Compound	Symmetry	System	Theory	Remark	Result	experimental value
NiPdPt2Bi4	P2/m, no. 10	-	WC	doubtful: it includes the strain energy of another functional's geometry	enthalpy of mixing ΔH_mix from the P-3m1 end members NiPtBi2 and PdPtBi2 8.906 meV per atom	-
Ti4V2C3N3	P3m1, no. 156	neutral C-on-N antisite (C_N) (site 3 of 3), supercell of 48 atoms	HSE	-	average DOS within approximately ±0.4 eV of the Fermi level 0.321 states/eV per atom	-
Pt2Cu3	P4_2/m, no. 84	Ga substituting for Pt (Ga_Pt), 1 in every 12 substituted	r²SCAN	-	cell length a 5.860 Å; lattice parameter c 3.804 Å; average of the 12 shortest interatomic distances from the doping site 2.663 Å; volume change per atom -0.273 %	-
CrNi4(110) surface	I4/m, no. 87	thickness t = 11.7 Å	r²SCAN	-	surface energy per unit area 2.91 J/m^2	-
Hf2Ti3CN4(110) surface	I4mm, no. 107	thickness t = 4.4 Å	rMS-RPBEl	doubtful	average DOS within approximately ±0.2 eV of the Fermi level 0.426 states/eV per atom	-
Cu2ZnSnS4	P-42c, no. 112	-	evGW@r²SCAN	-	computed widest band gap in the vicinity of the Fermi level 0.591 eV; computed E_LUMO − E_HOMO 0.591 eV	-
Ti2BN	Cmcm, no. 63	neutral missing N atom (v_N), 32-atom supercell, referenced to the pure elements	DFT-LDA	doubtful: it includes the strain energy of another functional's geometry	energy of formation 4.91 eV	-
Cu3Sn	P6_3/mmc, no. 194	Au substituting for Sn (Au_Sn), Au doping level: 16.7%	DFT-LDA	-	average DOS within approximately ±0.4 eV of the Fermi level 0.292 states/eV per atom	-
CaIr2Zn4	I4/mmm, no. 139	-	GGA-PBEsol	-	cell volume per atom 15.4 Å³/atom	-
IrSi(100) surface	P2_1/c, no. 14	thickness t = 12.6 Å	HSE	-	WF 5.13 eV	IrSi (Pnma): work function = 5.08 eV (photoemission in UHV)
Cu3Au-type Mn3Sb(111) surface	-	thickness t = 4.3 Å	r²SCAN	-	surface energy per unit area 1.13 J/m^2	-
CaMgSi2P4	I-4	(100) surface, 12.6 Å film	PET-OMat-S (machine-learned potential)	-	surface energy per unit area 0.72 J/m^2	-
VSiC2	P3m1	neutral V interstitial, 48-atom cell	r²SCAN	-	average DOS within approximately ±0.4 eV of the Fermi level 0.416 states/eV per atom	-
Ba2Mg2Ga	C2/c, no. 15	neutral Ga-on-Mg antisite (Ga_Mg), 40-atom supercell, referenced to the pure elements	r²SCAN	-	energy of formation -0.69 eV	-
Sc5Ge3	P63/mcm	-	HSE12s	-	average DOS within approximately ±0.4 eV of the Fermi level 0.444 states/eV per atom	-
WRh3Al2(101) surface	P4/mmm, no. 123	thickness t = 11.0 Å	r²SCAN	-	average DOS within approximately ±0.2 eV of the Fermi level 0.435 states/eV per atom	-